r2SCAN+rVV10 gives GaMgNi₂ in P4/mmm a volume of 12.7 A^3/atom.
LDA predicts that Al₂MgS₄ in P4̄2m has a volume of 20.9 A^3/atom. Experiment gives Al2MgS4 (Pnma) a volume of 19.10 Å³/atom (diffraction).
PBE0 gives Al₂CrN₃ in C2/m a volume of 8.5 A^3/atom.
PET-OMat-S (machine-learned potential) predicts that Nb₂ScSi in P4/mmm has a volume of 17.7 A^3/atom.